Calculated properties

Compound & Space group & System & Theory & Remark & Result & experiment \\
\hline
Sc$_{2}$SeTe$_{2}$ & R-3m & free-standing 2D crystal, 2 layers & LDA (VWN) & - & density of states within about 0.2 eV of the Fermi level 0.128 states/eV per atom & - \\
B1 BaO & - & - & PW91 & - & electron effective mass 0.52 electron masses & BaO (phase not stated): electron mass 0.59 m_e (600 K, Hall mobility) \\
rock-salt PbSe & - & (001) surface, 18.6 Å film & PBE & - & ionization energy 4.5 eV & - \\
Ti$_{2}$N$_{2}$S & Cmc2$_{1}$ & - & AM05 & - & hole mass (harmonic mean over directions) 1.399 m_e & - \\
orthorhombic Ag$_{3}$Sn & - & - & PBE+D3(BJ) & doubtful: it includes the strain energy of another functional's geometry & formation energy 0.0 eV per atom & formation enthalpy -18.8 kJ/mol (extrapolated from measurements at 327 to 427 K, at 298 K, by electromotive force measurements) \\
Si$_{6}$C$_{3}$SnGe$_{2}$ & Cm & - & PBE+D3 & - & density of states within about 0.4 eV of the Fermi level 0.082 states/eV per atom & - \\
Ga$_{2}$AlAs$_{2}$Sb & P3m1 & tin replacing aluminum, 1 in 4 & PET-MAD-S 1.6 (machine-learned potential) & - & substitution energy 1.2 eV & - \\
LiBiSb7InTe14 & Pm & - & PBE+D3(BJ) & - & formation energy -0.2 eV per atom & - \\
ScAgP$_{2}$S$_{6}$ & P-31c & free-standing 2D crystal, 2 layers & HSE06 & - & ionization energy 6.8 eV & - \\
AuPdZn$_{2}$ & Fm-3m & - & PBE & - & volume 15 Å³ per atom & - \\
Fe$_{2}$As & P4/nmm & (100) surface, 5.4 Å film & PBEsol & - & density of states within about 0.2 eV of the Fermi level 0.987 states/eV per atom; spin polarisation near the Fermi level -39.73 %; largest spin moment on one atom 2.464 μB & - \\
CaMnSi & P4/nmm & (100) surface, 7.9 Å film & RPBE & - & computed band gap 0.0 eV & - \\
InAlPAs & R3m & (11-20) surface, 8.1 Å film & PBE+D3(BJ) & - & ionization energy 5.2 eV & - \\
ReAg$_{2}$Cl$_{6}$ & R-3 & neutral silver vacancy, 36-atom cell & rev-vdW-DF2 & - & mean outward shift of the defect site's first shell of neighbours -0.078 Å; largest shift of a host atom 0.212 Å & - \\
MgTa2O6 & P42/mnm & Nb substituting for Ta, 1 in 8 & PBEsol & doubtful & substitution energy 0.6 eV & - \\
B2 AlCo & Pm-3m & - & optB88-vdW & - & elastic Debye temperature 607.8 K & Debye temperature 630 K (calorimetric, adiabatic low-temperature calorimetry) \\